Simulation summary

Task: estimate the PBE result for Sr6GaN5 in P63/mcm.
Answer: lattice constant a 6.710 Å, lattice constant c 13.07 Å, density 4.337 g/cm³ and mean distance to the nearest neighbour 2.370 Å
In experiments on Sr6GaN5 (P63/mcm), a = 6.667, c = 13 Å (173 K, diffraction).

Q: What does r2SCAN give for CsNaPdI2Br4 in I-4m2, #119 (at 1.5 GPa)?
A: The change in volume is -7.291 %.

Q: What does PBEsol give for GeSi3O8 in Cmmm?
A: The lattice constant a is 5.987 Å, the lattice constant b is 6.033 Å, the lattice constant c is 5.474 Å, the density is 4.785 g/cm³ and the mean distance to the nearest neighbour is 1.783 Å.

Task: estimate the AM05 result for InAlO3 in R-3c, #167.
Answer: calculated smallest direct gap 2.180 eV